Calculated properties

HSE06@PBE gives rock-salt ClRb (external pressure of 2 GPa) a calculated E<sub>g</sub>^dir of 6.660 eV. In the lab, ClRb (Fm-3m) at ambient pressure shows a band gap of 8.3 eV.
GGA-PBEsol gives CdS<sub>3</sub>Zn<sub>2</sub> (I-4m2) (remark: without LO-TO splitting) a highest Γ-point phonon frequency of 317 cm-1.
GGA-PBEsol predicts that hcp Mg (P6<sub>3</sub>/mmc) has a calculated density of 1.795 g cm⁻³, a mean distance to the closest neighbouring atom of 3.167 Å, a lattice parameter a of 3.169 Å, a lattice parameter c of 5.171 Å and a Mg-site bond length averaged over the 12 nearest neighbours of 3.168 Å. When it is measured, the density is 1746 kg/m³ (293 K) and a = 3.209, c = 5.21 Å (298 K, phase in as-cast Y-containing Mg-Ni-Cu alloy, XRD Rietveld refinement).
r2SCAN meta-GGA predicts that Ti2NbB6 (R-3m) (remark: doubtful: it includes the strain energy of another functional's geometry) has an E<sub>f</sub> of -0.98 eV atom⁻¹.
DFT-LDA gives LuBSe3 (R-3c) (remark: without LO-TO splitting) a highest Γ-point phonon frequency of 740 cm-1.
DFT-LDA gives alpha-LiMgN (F-43m) (remark: without LO-TO splitting) a highest Γ-point phonon frequency of 509 cm-1.
GLLB-SC predicts that CaF2 (Fm-3m) (-1% biaxial strain in the (111) plane) has an electron effective mass of 0.62 m_e.
DFT-LDA predicts that zircon-type O<sub>4</sub>SiZr (remark: without LO-TO splitting) has a highest Γ-point phonon frequency of 1021 cm-1. Measurements on it find a highest zone-centre phonon of 1008 cm⁻¹ (zircon, tetragonal, Raman spectroscopy).